HSEsol run on BrISn, isolated sheet finished: theoretical direct band gap = 3.290 eV
DFT (PBEsol) run on α-PbO2-type germanium dioxide (remark: without LO-TO splitting) finished: highest-frequency Γ mode without LO–TO splitting = 784 cm-1; vs experiment: GeO2 (rutile-type, P42/mnm): highest zone-centre phonon = 873 cm⁻¹ (300 K, micro-Raman spectroscopy)
DFT (PBEsol) run on lead zinc telluride (PbZnTe2) (#115), lattice parameters set to HgZnTe2 values finished: nearest-neighbor distance averaged over all atoms = 2.633 Å, mean Pb-site bond distance (CN = 4) = 2.941 Å
DFT (PBE) run on Ga2NAs (P3m1) finished: atomic volume = 18 A^3/atom
HSE06@PBE run on B2GeO6Pb (#148), biaxially strained by -1.5% in the (0001) plane finished: theoretical direct band gap = 5.830 eV
WC run on CsPbClI2 (Pmmm) (remark: doubtful) finished: CBM effective mass = 0.80 m_0
MS2 run on hcp Pt (P63/mmc) finished: atomic volume = 15 A^3/atom; vs experiment: Pt (Fm-3m): volume = 15.08 Å³/atom (diffraction)
DFT (PBE) run on BaCoOS (#63), biaxially strained by -2% in the (100) plane (remark: doubtful) finished: spin polarization P close to the Fermi level = -87.39 %